WC run on HfZrO4 (space group P-4m2, tetragonal), +2.4% equibiaxial strain in (001) finished: theoretical electronic band gap = 3.77 eV
LAK run on Ta3Si5 (space group Pmmm, orthorhombic), constrained to the Ta3As5 lattice finished: theoretical electronic band gap = 0.00 eV
HSE06@PBE run on CdZnSe2 (space group R3m), +3% biaxial strain in the (0001) plane, other dimensions held finished: theoretical electronic band gap = 1.47 eV [measured: unstrained CdZnSe2 (alloy, F-43m): band gap = 2.1 eV (experimental value quoted from Adachi's 2009 compilation)]
GW (G₀W₀@LDA) run on LiI (space group Fm-3m, cubic) finished: theoretical electronic band gap = 6.11 eV [measured: band gap = 5.9 eV]
SCAN run on 3R-MoS2 finished: theoretical electronic band gap = 0.87 eV
PBE0 run on Ba3CdP2O (space group P4/mmm, tetragonal), constrained to the Ba3ZnP2O lattice finished: theoretical electronic band gap = 1.94 eV
HSE06@PBE run on Pb2SeTe (space group R-3m, rhombohedral) finished: theoretical electronic band gap = 0.78 eV [measured: PbSe0.5Te0.5 (alloy, Fm-3m): band gap = 0.3 eV (300 K, optical gap)]
PBE0 run on Sc4InN5 (space group Immm), -1.2% uniaxial strain along [001] finished: theoretical electronic band gap = 2.34 eV
GGA-PBE run on Sr4HgCdGe2 (space group R-3m, rhombohedral), at 2 GPa finished: theoretical electronic band gap = 0.00 eV
PBE0@PBE run on Zn4GeSi3N8 (space group P-4, tetragonal), +1.6% equibiaxial strain in (110) finished: theoretical electronic band gap = 4.92 eV
HSE03 run on BaTiTe2H2 (space group Pmm2), +1.5% biaxial strain in the (100) plane finished: theoretical electronic band gap = 0.41 eV
DFT-LDA run on AsGaSe2Te (space group R3m) finished: theoretical electronic band gap = 0.00 eV
PBE0@PBE run on NaTlSb2S4 (space group C2/m, monoclinic) finished: theoretical electronic band gap = 1.30 eV
GGA-PBE run on SiGe (space group R-3m, rhombohedral) finished: theoretical electronic band gap = 0.39 eV [measured: Si0.5Ge0.5 (alloy, amorphous): optical gap = 1.43 eV (film, hydrogenated a-Si,Ge:H, about 50 at.% Ge, magnetron sputtered, Tauc plot)]
B3LYP+D3(BJ) run on MgCd5S6 (space group Cm, monoclinic) finished: theoretical electronic band gap = 2.68 eV
GGA-PBEsol run on Ga4Se3S, sheet finished: theoretical electronic band gap = 2.11 eV
PBE+U run on CuBiO2 (space group Pnma, orthorhombic) finished: theoretical electronic band gap = 0.97 eV
PBEsol+U run on Sr3MgCoO6 (space group R-3c, rhombohedral), ferromagnetic finished: theoretical electronic band gap = 0.27 eV
HSE06@PBE run on W2SSe3 (space group P3m1), -1% uniaxial strain along [1-100] finished: theoretical electronic band gap = 1.23 eV
GGA-PBEsol run on Ta2O5 (space group Cmmm, orthorhombic) finished: theoretical electronic band gap = 2.12 eV [measured: Ta2O5 (phase not stated): band gap = 3.9 eV]
GGA-PBEsol run on Sn4Pb2Se3Te3 (space group P2/m, monoclinic), at 4 GPa finished: theoretical electronic band gap = 0.00 eV
TPSS run on Al2NP (space group R-3m, rhombohedral) finished: theoretical electronic band gap = 0.00 eV
SCAN run on W3Ag (space group P2/m, monoclinic) finished: theoretical electronic band gap = 0.00 eV
r²SCAN run on AlNbO4 (space group P-1, triclinic) finished: theoretical electronic band gap = 3.19 eV